First-principles data

Q: What does SevenNet-l3i5 (machine-learned potential) give for W<sub>3</sub>HfTa (space group I4mm)?
A: The shear modulus (VRH average) is 51.83 GPa, the Hill-averaged Young's modulus is 144.3 GPa, the C<sub>11</sub> is 308.3 GPa, the C<sub>12</sub> is 204.9 GPa, the C<sub>13</sub> is 197.5 GPa and the C<sub>33</sub> is 228.2 GPa.

Q: What does HSE06 give for GaAlAsN (space group P3m1) (remark: doubtful: it includes the strain energy of another functional's geometry)?
A: The ΔE<sub>f</sub> is -0.31 eV per atom.

Q: What does GGA-PBEsol give for Al<sub>4</sub>CuPtZr<sub>2</sub> (space group Amm2)?
A: The B<sub>0</sub> is 137 GPa.

Task: estimate the HSE06+BSE result for BiGaO3 (space group Pmc21).
Answer: index of refraction n at a wavelength of 589 nm accounting for electron-hole attraction 2.421

Q: What does WC give for In5N2PSb2 (space group Imm2) (remark: doubtful: it includes the strain energy of another functional's geometry)?
A: The ΔE<sub>f</sub> is 0.08 eV per atom.

Task: estimate the GGA-PBEsol result for GaAl2P3 (space group Imm2) (-2% uniaxial strain along [100]) (remark: without LO-TO splitting).
Answer: top zone-centre optical mode 444 cm^-1

Task: estimate the DD-RSH-CAM result for Al<sub>3</sub>InSe<sub>4</sub> (space group P6<sub>3</sub>mc).
Answer: calculated E<sub>g</sub>^dir 2.714 eV

Task: estimate the GGA-PBEsol result for Ruddlesden-Popper distrontium titanate (space group I4/mmm) (biaxial ε<sub>∥</sub> = +1%, (110) plane).
Answer: calculated band gap 1.97 eV
In the lab, unstrained Sr2TiO4 (I4/mmm) shows a band gap of 3.52 eV (powder, 295 K, diffuse reflectance).